NbCo2Ag in Fm-3m, cubic by WC -> theoretical E_gap 0.00 eV
BaAuGa2 in Cmcm, orthorhombic by HSE06 -> theoretical E_gap 0.00 eV
titanium(IV) oxide (TiO2) in P63/mmc, hexagonal by PBEsol -> theoretical E_gap 3.32 eV; vs experimental value: TiO2 (phase not stated): band gap 3.05 eV (at T above 800 K)
Ti2Se3 in R-3m, rhombohedral, uniaxial [11-20] strain of +2%, laterally clamped by LDA -> theoretical E_gap 0.00 eV
LiHg2TlTe4 in Ama2 by PBEsol -> theoretical E_gap 0.00 eV
PbSnZnSe3 in P3m1 by B3LYP -> theoretical E_gap 1.66 eV
LaZnSn2 in P21/m, monoclinic, fixed LaZnGe2 cell by optB88-vdW -> theoretical E_gap 0.00 eV
CdRhF6 in P-31c by PBEsol -> theoretical E_gap 0.00 eV
MgCeRu2P2 in P-3m1, trigonal by HSE06 -> theoretical E_gap 0.00 eV
Pd4AuCuSn4 in Pm, monoclinic, uniaxial [010] strain of +3.6%, laterally clamped by HSE06 -> theoretical E_gap 0.00 eV
NaBa4Ta3O12 in Im-3m, cubic, [110], [001] shear strain component = +4.5% by HSEsol+SOC -> theoretical E_gap 4.34 eV
Al2Hf2O7 in C2/m by BLYP -> theoretical E_gap 3.90 eV
Hf2TaSe4Te2 in C2/m, monoclinic, [010], [001] shear strain component = +1.5% by LDA -> theoretical E_gap 0.00 eV
Sc2ZrPd in P4/mmm, tetragonal, under biaxial strain of +0.5% in the (001) plane by r2SCAN -> theoretical E_gap 0.00 eV
RhAgCu2 in Pmm2, orthorhombic by r2SCAN+rVV10 -> theoretical E_gap 0.00 eV
Co3NiCu2 in P4mm, tetragonal, under biaxial strain of +1% in the (001) plane by PBEsol+SOC -> theoretical E_gap 0.00 eV
PtZn7Ag in Fmm2, orthorhombic by HSEsol -> theoretical E_gap 0.00 eV
Nb6FeBi2 in P-62m, hexagonal, under biaxial strain of -4.5% in the (11-20) plane by HSE06 -> theoretical E_gap 0.00 eV
Cd3ZnS3Te in P3m1, trigonal by CAM-B3LYP -> theoretical E_gap 3.15 eV
BT2 (BaTi2O5) in Pnma, orthorhombic, under biaxial strain of +1.5% in the (100) plane, other dimensions fixed by GW (G0W0 from r2SCAN) -> theoretical E_gap 4.83 eV; vs experimental value: BaTi2O5 (C2): optical gap 3.4 eV (roughly, at an unstated temperature, from the optical absorption edge, on a single crystal)
Ba4AgYO6 in Cmcm, orthorhombic, pressurized to 20 GPa by r2SCAN -> theoretical E_gap 1.67 eV
dimanganese diphosphate (Mn2P2O7) in P21/c, monoclinic by HSE06 -> theoretical E_gap 4.68 eV
V7Ru in Im-3m, cubic by HSE06 -> theoretical E_gap 0.00 eV
C6H12AgN2O8 in P-1, triclinic, pressurized to 2 GPa by HSE06+D3(BJ) -> theoretical E_gap 0.00 eV